Computed values

C34H42N6NiS4 (space group P-1) by r2SCAN+D3(BJ) (remark: without LO-TO splitting) -> highest zone-center phonon frequency 3229 cm⁻¹
Mn5Fe4Rh (space group P4/mmm) by PET-OMat-S (machine-learned potential) (remark: without LO-TO splitting) -> highest zone-center phonon frequency 277 cm⁻¹
rhombohedral Ba3Bi2 (space group No. 167) by DFT (PBEsol) (remark: without LO-TO splitting) -> highest zone-center phonon frequency 102 cm⁻¹
RuBi2 (space group Pnnm) by HSE06 hybrid DFT (remark: without LO-TO splitting) -> highest zone-center phonon frequency 221 cm⁻¹
La3PdGa5 (space group P-62m) by PET-OMat-S (machine-learned potential) (remark: without LO-TO splitting) -> highest zone-center phonon frequency 155 cm⁻¹
rhombohedral Hf5Ga2C3 (space group No. 166) by MACE-MPA-0 (machine-learned potential) (remark: without LO-TO splitting) -> highest zone-center phonon frequency 558 cm⁻¹
SrCu3InO4 (space group Ama2) by SevenNet-l3i5 (machine-learned potential) (remark: without LO-TO splitting) -> highest zone-center phonon frequency 484 cm⁻¹
cubic SrNbF6 (space group No. 225) by DFT (PBEsol) (remark: without LO-TO splitting) -> highest zone-center phonon frequency 623 cm⁻¹
monoclinic La3In2Ge4 (space group No. 12) by PET-OMAD-S (machine-learned potential) (remark: without LO-TO splitting) -> highest zone-center phonon frequency 186 cm⁻¹
tetragonal Hf4Ni3Zn (space group No. 123) by DFT (PBEsol) (remark: without LO-TO splitting) -> highest zone-center phonon frequency 178 cm⁻¹
rorisite (CaFCl) (space group P4/nmm), +2.4% biaxial strain in the (001) plane, other dimensions held by PET-OMAD-S (machine-learned potential) (remark: without LO-TO splitting) -> highest zone-center phonon frequency 315 cm⁻¹
orthorhombic Ba2PtCuAl4 (space group No. 38) by r2SCAN meta-GGA (remark: without LO-TO splitting) -> highest zone-center phonon frequency 332 cm⁻¹
tetragonal CeGd2In3 (space group No. 123) by PET-OMat-S (machine-learned potential) (remark: without LO-TO splitting) -> highest zone-center phonon frequency 127 cm⁻¹
monoclinic C6H4Br2O2Se (space group No. 7) by CHGNet 0.3.0+D3(BJ) (machine-learned potential) (remark: without LO-TO splitting) -> highest zone-center phonon frequency 3036 cm⁻¹
CO2-III by rVV10 (remark: without LO-TO splitting) -> highest zone-center phonon frequency 2323 cm⁻¹ [lab value: CO2 (alpha-CO2 (cubic), Pa-3): highest zone-centre phonon = 2344 cm⁻¹ (film, 65 K, infrared transmission spectroscopy)]
SnCd5S3TeSe2 (space group Cm) by PET-OMat-S (machine-learned potential) (remark: without LO-TO splitting) -> highest zone-center phonon frequency 225 cm⁻¹
tetragonal ordered GaTe0.5S0.5 (space group No. 123) by MACE-MPA-0 (machine-learned potential) (remark: without LO-TO splitting) -> highest zone-center phonon frequency 168 cm⁻¹
monoclinic ScBiSe3 (space group No. 11) by r2SCAN meta-GGA (remark: without LO-TO splitting) -> highest zone-center phonon frequency 273 cm⁻¹
rhombohedral BaRa2Sc3Si3H3 (space group No. 146) by PET-MAD-S 1.6 (machine-learned potential) (remark: without LO-TO splitting) -> highest zone-center phonon frequency 1046 cm⁻¹
WNb2Co (space group R-3m) by PET-OMat-S (machine-learned potential) (remark: without LO-TO splitting) -> highest zone-center phonon frequency 232 cm⁻¹
orthorhombic TiSiO4 (space group No. 65) by DFT (PBEsol) (remark: without LO-TO splitting) -> highest zone-center phonon frequency 849 cm⁻¹
Ni5PtSi3 (space group Amm2) by MACE-MPA-0 (machine-learned potential) (remark: without LO-TO splitting) -> highest zone-center phonon frequency 394 cm⁻¹
RuRhCo6 (space group Pmm2) by MACE-MPA-0 (machine-learned potential) (remark: without LO-TO splitting) -> highest zone-center phonon frequency 268 cm⁻¹
orthorhombic TaCrIrNi (space group No. 47) by r2SCAN meta-GGA (remark: doubtful; without LO-TO splitting) -> highest zone-center phonon frequency 265 cm⁻¹